{"compound": "TiCoH4", "space_group": "P4/mmm, no. 123", "method": "DFT (r2SCAN)", "volume [Å³/atom]": 6.1}
{"compound": "CsCdBrCl2", "space_group": "P4/mmm", "method": "r2SCAN+rVV10", "volume [Å³/atom]": 30.0}
{"compound": "TcSi2", "space_group": "Fm-3m, no. 225", "method": "DFT (r2SCAN)", "volume [Å³/atom]": 15.4}
{"compound": "NaBF4", "space_group": "I-42m, no. 121", "method": "DFT (r2SCAN)", "volume [Å³/atom]": 11.5, "measured": "NaBF4 (Cmcm): volume 12.11 Å³/atom (diffraction)"}